DFT results

Hg4Ag2Pd3 in Fmm2 | DFT (r2SCAN) | density ρ: 13.49 g cm⁻³ | average nearest-neighbor distance: 2.836 Å | unit-cell edge length a: 4.186 Å | lattice parameter b: 12.72 Å | lattice constant c: 12.36 Å | average nearest-neighbor distance around Ag (CN = 12): 2.924 Å
ordered In0.5Ga0.5Se0.5Te0.5 in P63mc, substitutional lead on the indium site (Pb_In), 1 in every 8 substituted | SCAN+rVV10 (remark: doubtful: the moment doesn't fit the electron count, so bands are partly filled on this k-mesh) | total spin magnetic moment of the cell: 0.555 Bohr magnetons | maximum local spin moment: 0.084 Bohr magnetons
Ta3V2C5 in C2/m | hybrid DFT (HSE06) | N(E) within ~0.2 eV of EF: 0.216 states/eV per atom
Ga3Al3Sb2PAs3 in Cm, (010) surface, 12.3 Å film | hybrid DFT (HSE06) | VBM depth below vacuum: 5.34 eV
Al7P6As in Imm2, neutral aluminum vacancy (V_Al) (site 2 of 4), 28-atom simulation cell | DFT (LDA) (remark: doubtful: the moment doesn't fit the electron count, so bands are partly filled on this k-mesh) | total spin magnetic moment of the cell: 1.138 Bohr magnetons | maximum local spin moment: 0.320 Bohr magnetons
Mg3ZnAl3Ge2 in P31m, neutral interstitial magnesium (Mg_i), pure-element reservoirs, 27-atom supercell | DFT (r2SCAN) | energy of formation: 3.12 eV
(100) Sr2NiH5 surface in I4mm, 10.3 Å thick layer | DFT (LDA) (remark: doubtful: it includes the strain energy of another functional's geometry) | surface energy per unit area: 0.82 J/m²
La2Cu2O5 in P42/m, substitutional barium on the lanthanum site (Ba_La), 1 in every 8 substituted | DFT (r2SCAN) | ΔE_sub: 3.00 eV
(110) ordered Cs0.8K0.2Au surface in P4/mmm, 5.9 Å thick layer | WC | VBM depth below vacuum: 2.04 eV
Bi2Se3 in Cm | r2SCAN+D3(BJ) | K0: 33 GPa; vs measured: Bi2Se3 (R-3m): bulk modulus = 32.9 GPa (powder, equation-of-state fit)
La2AgF8 in C2/m, (010) surface, 11.3 Å film | HISS | work function: 6.80 eV
Cs2Hg3Sn2S8 in P-1 | r2SCAN+D3(BJ)-ATM | cell volume per atom: 29.5 Å^3/atom